| Compound | Space group | Case | Theory | Remark | ω_max(Γ) [cm⁻¹] | experimental value |
|---|---|---|---|---|---|---|
| GaInPSb | P2221, orthorhombic | on the lattice of InGaAsSb | GGA-PBE | without LO-TO splitting | 265 | - |
| Mg2LaNbO6 | Fm-3m | - | GGA-PBEsol | without LO-TO splitting | 872 | - |
| NbRu2Al | P4/mmm | +2.25% shear strain between [110] and [001] | DFT-LDA | without LO-TO splitting | 378 | - |
| Ni2PtPd | R-3m, rhombohedral | - | EAM (force field) | without LO-TO splitting | 258 | - |
| rock-salt indium monoarsenide | - | +1.6% biaxial strain in the (111) plane | SevenNet-l3i5 (machine-learned potential) | without LO-TO splitting | 48 | unstrained InAs (F-43m): highest zone-centre phonon = 217 cm⁻¹ (at room temperature, by Raman scattering) |
| ε-titanium(II) hydride | I4/mmm, tetragonal | - | r²SCAN | without LO-TO splitting | 1409 | - |
| Rh6WTa | P4/mmm, tetragonal | - | GGA-PBE | without LO-TO splitting | 230 | - |
| SnZnTi2 | Pmmm, orthorhombic | at 6 GPa | GGA-PBE | without LO-TO splitting | 281 | - |